Simulation summary

1. orthorhombic WMoO<sub>5</sub> (010) surface (Amm2), 5.6 Å film: PBEsol work function 3.62 eV
2. VNi2, (001) film, about 8 Å thick: r²SCAN work function 4.95 eV
3. Al (Fm-3m), (111) surface, 11.5 Å film: RPBE+D3 work function 4.02 eV [expt.: work function 4.3 eV (single crystal, (111) face)]
4. orthorhombic HfTiNbN<sub>3</sub> (010) surface (Imm2), 4.4 Å film: PBEsol work function 2.89 eV
5. 1T-TaS2 (P-3m1), sheet, 4 layers: SCAN work function 5.22 eV [expt.: TaS2 (P-3m1): work function 5.2 eV]
6. fluorite-type CoSi2 (Fm-3m), (110) surface, 5.6 Å film: PW91 work function 4.88 eV [expt.: CoSi2 (Fm-3m): work function 4.62 eV (polycrystal)]
7. ordered W<sub>0.5</sub>Mo<sub>0.5</sub>Si<sub>2</sub>, slab cut parallel to the (100) plane, about 8 Å thick ({001} on the underlying tetragonal axes): r²SCAN work function 4.62 eV
8. C49 zirconium disilicide (001) surface, 3.7 Å film: PBEsol work function 4.22 eV [expt.: ZrSi2 (Cmcm): work function 3.8 eV (298 K)]
9. B2 FeRh (Pm-3m), (110) surface, 6.4 Å film: PBE work function 4.81 eV
10. nickel monogermanide, slab cut parallel to the (010) plane, about 10 Å thick: r²SCAN work function 4.67 eV
11. orthorhombic ordered BaGe<sub>0.5</sub>Si<sub>0.5</sub> (010) surface (Amm2), 7.5 Å film: PBEsol work function 3.11 eV
12. rhombohedral VAlO<sub>3</sub> (0001) surface (R-3), 18.2 Å film: PBEsol work function 3.45 eV
13. ZrPt, (001) film, about 8 Å thick: PBEsol work function 4.16 eV
14. W6C5 (C2/m), (110) surface, 13.1 Å film: r²SCAN work function 4.23 eV
15. NbReSi (P-62m), (10-10) surface, 5.9 Å film: PBE work function 4.45 eV
16. E-phase TiNiSi (010) surface, 5.4 Å film: PBEsol work function 4.59 eV
17. MoSi2-type HfPd<sub>2</sub> (110) surface, 9.7 Å film: PBE work function 4.30 eV
18. SnGeSb<sub>4</sub>Te<sub>8</sub>, Pb<sub>Sb</sub> defect (site 3 of 4) in a sheet, 25% Pb: PBEsol (remark: doubtful) work function 4.81 eV
19. orthorhombic ordered TaAs<sub>0.5</sub>P<sub>0.5</sub> (100) surface (Imm2), 10.1 Å film: r²SCAN work function 4.78 eV
20. Bi, (0001) film, about 8 Å thick, with Sn for the outermost Bi: PBE+SOC work function 4.10 eV
21. HT-lithium cobaltate (11-20) surface, 7.0 Å film: optB86b-vdW work function 4.53 eV [expt.: LiCoO2 (R-3m): work function 4.36 eV (p-type)]
22. ScGe2SbSe5, Sn substituting for Sb in a sheet, 1 in 4: r²SCAN (remark: doubtful) work function 6.55 eV
23. orthorhombic nickel diantimonide (010) surface (Pnnm), 9.4 Å film: LDA work function 4.71 eV
24. L10 PdAu (110) surface, 12.0 Å film: r²SCAN work function 5.30 eV
25. Bh CoPt (P-6m2), (11-20) surface, 9.4 Å film: PBE work function 4.51 eV
26. orthorhombic TiNbO<sub>4</sub> (100) surface (Cmmm), 13.2 Å film: r²SCAN work function 4.72 eV
27. B2 AuZn (110) surface, 6.7 Å film: PBE work function 4.64 eV
28. millerite (nickel sulphide), (11-20)-oriented surface, 14.1 Å film: optB86b-vdW work function 5.42 eV
29. orthorhombic Fe<sub>3</sub>CoB<sub>2</sub> (110) surface (Fmm2), 5.4 Å film: r²SCAN work function 4.08 eV
30. Si3H, neutral Si vacancy (site 3 of 3) in a sheet, 32-atom cell: vdW-DF2 (remark: doubtful) work function 4.96 eV
31. lanthanum metal, slab cut parallel to the (0001) plane, about 9 Å thick, with Y for the outermost La: PBE work function 3.24 eV
32. trigonal Y<sub>3</sub>C<sub>2</sub>I (11-20) surface (P-3m1), 3.7 Å film: PBE work function 2.21 eV